Computed values

Calculations on monoclinic AcAlCl6 (Cc, #9) with r2SCAN+rVV10 yield a volume of 35 Å3/atom. As measured, Li2SnTeO6 (Pnn2) has a band gap of 4.0 eV. Calculations on orthorhombic Li2SnTeO6 (Pnn2, #34) with HSE06 yield a calculated band-gap energy of 4.2 eV. Calculations on rhombohedral Ca3SiO5 (tricalcium silicate) (R-3, #148) with HSE06 yield a calculated band-gap energy of 6.0 eV. With HSE06, we obtain for LaB3O6 (C2) a calculated band-gap energy of 6.6 eV. Calculations on hexagonal FeNiSi (P6_3/mmc, #194) (compare: mixture) with PBEsol yield a PBEsol equilibrium volume of 10.73 Å3/atom, a formation energy calculated with the PBEsol functional of -0.455 eV/atom and a highest PBEsol on-site magnetic moment of 1.68 μB. With PBE, we obtain for tetragonal Cs6SnI2 (P4/mnc, #128) a volume of 84 Å3/atom. With HSE06, we obtain for hexagonal LiIrP2 (P6_3/mmc, #194) a calculated minimum direct band gap of 0.61 eV. Calculations on trigonal La2GaI2 (P-3m1, #164) with vdW-DF-cx yield a volume of 36 Å3/atom. Calculations on CaCu4P2 (R-3m) with r2SCAN yield a net spin moment of 0.0 Bohr magnetons per atom. Calculations on monoclinic NiTa2Se7 (C2/m, #12) with r2SCAN+rVV10 yield a ρ_calc of 7.48 g/cc, a decomposition energy ΔEd (compound minus competing phases) of 10 meV/atom, a cohesive energy per atom of 4.75 eV/atom and a D(EF) of 0.12 per eV per atom. Calculations on tetragonal GeMoO4 (I4_1/a, #88) with r2SCAN yield an enthalpy of formation of -1.7 eV/atom. Calculations on hexagonal NaAgHfF6 (P-6, #174) with r2SCAN yield an enthalpy of formation of -3.2 eV/atom.